## NiAs-type BaO (P63/mmc), +1% biaxial strain in the (0001) plane
PBE+D3(BJ) results
volume: 21.0 Å³/atom

## orthorhombic Ga<sub>2</sub>In<sub>2</sub>SeTe<sub>3</sub> (Fmm2, no. 42), biaxial ε<sub>∥</sub> = +1.5%, (100) plane
RPBE results
volume: 33.6 Å³/atom

## brookite (titanium dioxide)
PBE results
longest distance from Ti to its first shell of neighbours: 2.099 Å

## monoclinic AlGa<sub>4</sub>InP<sub>6</sub> (Cm, no. 8)
PBEsol results
shortest distance from Ga to its first shell of neighbours: 2.327 Å
longest distance from Ga to its first shell of neighbours: 2.379 Å

## cubic NbTaK<sub>2</sub>O<sub>6</sub> (Fm-3m, no. 225)
r2SCAN results
mean electronic relative permittivity: 5.309
long-wavelength refractive index (mean over directions): 2.304
birefringence (extraordinary less ordinary index): 0.000
lab value: KTa0.5Nb0.5O3 (alloy): refractive index = 2.275 (film, at 488 nm)

## trigonal Ge<sub>5</sub>Si (P3m1, no. 156), at 1 gigapascals
PET-OMat-S (machine-learned potential) results
lowest optical phonon at the zone centre (negative if imaginary): 54.53 cm⁻¹

## HgCdBr<sub>4</sub>, freestanding sheet, uniaxially strained in-plane by +1.6%, normal to a shortest lattice vector
PBE results
electron affinity: 4.92 eV

## trigonal Cu<sub>5</sub>AuI<sub>6</sub> (P3m1, no. 156), biaxial ε<sub>∥</sub> = -2%, (11-20) plane
PBEsol results
strain normal to the (11-20) plane: 2.415 %

## MnCoNi2 (F-43m)
SevenNet-l3i5 (machine-learned potential) results
lowest optical phonon at the zone centre (negative if imaginary): 161.1 cm⁻¹

## face-centered cubic lanthanum
PET-OMat-S (machine-learned potential) results
volume: 36.6 Å³/atom
lab value: volume = 37.30 Å³/atom (diffraction)

## delafossite-type copper tantalum nitride, biaxial ε<sub>∥</sub> = +0.8%, (10-10) plane
r2SCAN results
lattice constant a: 3.138 Å
lattice constant c: 17.57 Å
density: 9.002 g/cm³
mean distance to the nearest neighbour: 1.924 Å
shortest distance from Ta to its first shell of neighbours: 2.099 Å
longest distance from Ta to its first shell of neighbours: 2.109 Å
lab value: unstrained CuTaN2 (R-3m): a = 3.136, c = 17.438 Å (293 K, diffraction)

## Y3TlZnP4 (P-43m)
PBE results
mean electron effective mass: 0.68 m_e

## cadmium bromide, freestanding sheet, using the CdCl<sub>2</sub> cell parameters
HSE06@PBE results
ionization energy: 7.76 eV

## hexagonal TaMnN<sub>2</sub> (P-6m2, no. 187)
PBE results
remark: not the ground state
density of states within about 0.2 eV of the Fermi level: 0.540 states/eV per atom
mean Fermi velocity: 2.094 10⁵ m/s
spin polarisation near the Fermi level: 25.08 %
largest spin moment on one atom: 2.454 μB

## Rb2TeI6 (Fm-3m)
revPBE+D3(BJ) results
mean electronic relative permittivity: 5.648
long-wavelength refractive index (mean over directions): 2.377
birefringence (extraordinary less ordinary index): 0.000

## Be3CuO4 (Amm2)
SevenNet-0 (machine-learned potential) results
lowest optical phonon at the zone centre (negative if imaginary): 84.49 cm⁻¹

## rhombohedral Mg<sub>3</sub>PbS<sub>4</sub> (R3m, no. 160)
PBEsol results
volume: 25.0 Å³/atom

## trigonal VNbTaN<sub>3</sub> (P3m1, no. 156)
PBE results
remark: doubtful: it includes the strain energy of another functional's geometry
formation energy: -1.14 eV/atom

## cubic Laves phase Al<sub>2</sub>Lu
r2SCAN results
volume: 19.0 Å³/atom

## triclinic Cd<sub>3</sub>ZnBe<sub>2</sub>S<sub>6</sub> (P1, no. 1)
PBE results
calculated smallest direct gap: 2.038 eV

## LiNbO3 (Amm2)
rSCAN results
calculated band gap: 2.99 eV
lab value: LiNbO3 (R3c): optical gap = 3.79 eV

## orthorhombic Al<sub>4</sub>Mo (Immm, no. 71), at 2 gigapascals
PBEsol results
volume: 17.2 Å³/atom

## L12 Fe<sub>3</sub>Pd (Pm-3m, no. 221)
PBEsol results
net magnetic moment: 2.09 μB/atom

## orthorhombic GeSi<sub>2</sub>O<sub>6</sub> (C222, no. 21), uniaxially strained by -0.8% along [001]
GLLB-SC results
calculated band gap: 7.77 eV

## CdAl11 (Amm2)
r2SCAN results
density of states within about 0.4 eV of the Fermi level: 0.355 states/eV per atom

## tetragonal Zn<sub>2</sub>Mg<sub>6</sub>PN (P4/mmm, no. 123)
PBE results
remark: without LO-TO splitting
highest zone-center phonon frequency: 641 cm-1

## orthorhombic Sn<sub>3</sub>Si<sub>5</sub>Ge<sub>8</sub> (Pmm2, no. 25)
PBE results
formation energy: 0.07 eV/atom

## TaCrN2 (Imm2)
PBE results
volume: 9.7 Å³/atom

## tetragonal GaScLa<sub>2</sub>O<sub>6</sub> (P4/mmm, no. 123)
PBEsol results
density: 6.590 g/cm³
mean distance to the nearest neighbour: 2.107 Å
lattice constant a: 3.968 Å
lattice constant c: 7.818 Å
mean distance from the Sc site to its 6 nearest neighbours: 1.998 Å

## orthorhombic GeWO<sub>5</sub> (Pmma, no. 51), uniaxially strained by +1.5% along [100]
PBEsol results
remark: doubtful
density of states within about 0.4 eV of the Fermi level: 0.176 states/eV per atom

## Mn2Tc2O7 (I41/amd)
PBE+U results
largest spin moment on one atom: 4.620 μB

## Co2FeTl (Fm-3m)
PBEsol results
density: 11.87 g/cm³
mean distance to the nearest neighbour: 2.580 Å
lattice constant a: 5.958 Å
mean distance from the Tl site to its 8 nearest neighbours: 2.580 Å